Simulation summary

* C6H10S2 (P2_1/c), biaxial ε∥ = -0.75%, (001) plane: HSE06+D3 volume 11 Å³ per atom
* C12H16CdN2Se8 (C2/m): HSE06+D3(BJ) calculated smallest direct gap 1.742 eV
* Rh4W (I4/m): r2SCAN density 14.01 g/cm³, mean distance to the nearest neighbour 2.681 Å, lattice constant a 6.054 Å, lattice constant c 3.852 Å, mean distance from the Rh site to its 12 nearest neighbours 2.715 Å
* CrNaSe2 (P-3m1): WC volume 20 Å³ per atom; vs experiment: CrNaSe2 (R-3m): volume = 20.50 Å³/atom (300 K, diffraction)
* ClH3Si (Cmc2_1): HSE06+D3 volume 17 Å³ per atom
* Ba3Sc2ZrO9 (P-3m1): r2SCAN volume 15 Å³ per atom
* C14H20MnN2O10 (P-1): PBEsol+SOC calculated band gap 1.5 eV
* Ca2ClN (R-3m): r2SCAN calculated smallest direct gap 2.699 eV